First-principles data

compound	space group	case	theory	remark	result	experiment
magnetite (Fe3O4)	Fd-3m	-1% uniaxial strain along [110]	HSE	-	highest spin moment of any atom 4.033 μ_B	unstrained Fe3O4 (Fd-3m): ordered moment = 3.6 μB (single crystal, for Fe, 298 K, B (octahedral) site, possibly 1.2% Ti, room temperature uncertain)
CoCr2SnO6	R3	on the lattice of MnCr2SnO6	GGA-PBEsol	-	highest spin moment of any atom 2.813 μ_B	-
monoclinic Ca2MnS3	C2/m, monoclinic	at 6 GPa	HSE	-	highest spin moment of any atom 4.365 μ_B	-
triclinic C10H2CuF12O4	P-1, triclinic	at 1 GPa	r2SCAN+D3(BJ)-ATM	-	highest spin moment of any atom 0.661 μ_B	-
tetragonal FeGe2	P4/mmm, tetragonal	spins alternating (001) planes	MS0	-	highest spin moment of any atom 1.564 μ_B; ΔE relative to the FM-initialized calculation 11.38 meV per Fe atom	FeGe2 (I4/mcm): ordered moment = 1 μB (for Fe, 4.2 K, approximate)
tetragonal Sr2CrTaO6	P4/mbm, tetragonal	-	TASK	not the ground state	highest spin moment of any atom 2.924 μ_B; optical transition energy (median) 8.110 eV	-
tetragonal O	P4_2/mnm, tetragonal	-	r2SCAN+D4	-	highest spin moment of any atom 0.830 μ_B; optical transition energy (median) 15.14 eV	-
NiOF3	C2/m	-2.4% uniaxial strain along [010]	r2SCAN+rVV10	-	highest spin moment of any atom 2.045 μ_B; uniaxial stress (+ tensile, − compressive) -2.754 GPa	-
monoclinic GdC2	C2/c, monoclinic	-	PBEsol+SOC	-	highest spin moment of any atom 6.692 μ_B; maximum absolute m_orb over all atomic sites 0.042 μ_B	-
rhombohedral NiPbF6	R-3, rhombohedral	-	PBEsol+SOC	-	highest spin moment of any atom 1.642 μ_B; maximum absolute m_orb over all atomic sites 0.161 μ_B	-
triclinic CuV2O6	P-1, triclinic	-	PBEsol+U	-	highest spin moment of any atom 0.748 μ_B	ordered moment = 0.72 μB (triclinic, for Cu, 0 K, powder neutron diffraction with NMR extrapolation)
orthorhombic ScVO3	Pnma, orthorhombic	+1% uniaxial strain along [010], other dimensions held	Hartree-Fock	-	highest spin moment of any atom 1.715 μ_B	-